DFT results

We ran MACE-MPA-0 (machine-learned potential) on rosiaite-type PbSb2O6 (-4.5% (0001) biaxial strain) and found that its volume is 14.5 A^3/atom. When unstrained PbSb2O6 (P-31m) is measured, the volume is 14.54 Å³/atom (diffraction). We ran N12 on Sc2InGa2N5 (P-1) and found that its volume is 10.7 A^3/atom. We ran r2SCAN on Rh3Ni4 (C2/m) and found that its volume is 12.0 A^3/atom. When InGaAlAs3 (I4mm) is calculated with PBEsol, the volume is 21.3 A^3/atom. We ran MACE-MPA-0+D3(BJ) (machine-learned potential) on ordered Cd0.125Zn0.875O (P3m1) and found that its volume is 12.6 A^3/atom. We ran r2SCAN+D3(BJ) on C16H8Br8GaS4Se8 (C2/c) (-1% [001] uniaxial strain) and found that its volume is 18.6 A^3/atom. As measured, unstrained C16H8Br8GaS4Se8 (C2/c) has a volume of 19.03 Å³/atom (293 K, diffraction). When TiZnIn (P6_3/mmc) is calculated with r2SCAN+D3(BJ)-ATM, the volume is 17.3 A^3/atom. When PbSnSeTe (P3m1) is calculated with r2SCAN+rVV10, the volume is 37.0 A^3/atom. We ran PET-OMat-S (machine-learned potential) on CuAg3 (Pm-3m) and found that its volume is 16.4 A^3/atom. When Pb4Cd2Se5Te (P-3m1) is calculated with r2SCAN+SOC, the volume is 28.0 A^3/atom. We ran SevenNet-l3i5 (machine-learned potential) on rutile VO2 (P42/mnm) (+2.4% uniaxial strain along [110]) and found that its volume is 10.4 A^3/atom. In the lab, unstrained VO2 (P42/mnm) shows a volume of 9.77 Å³/atom (diffraction). When MgCdZn4S6 (P3m1) is calculated with PET-OMAD-S (machine-learned potential), the volume is 20.6 A^3/atom. When Sr2WTiO6 (C2/m) (-1.6% [100] uniaxial strain) is calculated with HSE06, the volume is 12.1 A^3/atom. We ran r2SCAN-L on Zr4InSiC2 (P-6m2) and found that its volume is 17.3 A^3/atom. We ran LDA+U on high-pressure UO3 and found that its volume is 13.2 A^3/atom. In the lab, UO3 (Pm-3m) shows a volume of 18.06 Å³/atom (diffraction). When AuCuFe2O4 (P-6m2) (-1.2% (0001) biaxial strain) is calculated with PET-OMat-S (machine-learned potential), the volume is 12.1 A^3/atom. When Ba4CuAgO8 (Cmmm) is calculated with PBEsol, the volume is 15.1 A^3/atom. When BaCa3Ni6Cu2 (R3m) is calculated with r2SCAN+rVV10, the volume is 15.9 A^3/atom. When Li2SiWO6 (R3) is calculated with PBE0+SOC, the volume is 9.7 A^3/atom. We ran PBEsol on Mg2Ge (Pnma) (+0.8% (001) biaxial strain) and found that its volume is 20.1 A^3/atom. When C6H11NO2 (P-1) is calculated with r2SCAN+D3(BJ)-ATM, the volume is 7.6 A^3/atom. As measured, it has a volume of 8.07 Å³/atom (293 K, diffraction). We ran HSE06 on YTiTa2O8 (I-4) and found that its volume is 11.3 A^3/atom. We ran HSE06+D3 on ordered GaSe0.75S0.25 (P6_3mc) (at p = 6 GPa) and found that its volume is 21.0 A^3/atom. We ran r2SCAN on Cu2ZnSnS4 (Fmm2) and found that its volume is 19.8 A^3/atom. Experiment gives Cu2ZnSnS4 (I-4) a volume of 20.02 Å³/atom (293 K, diffraction).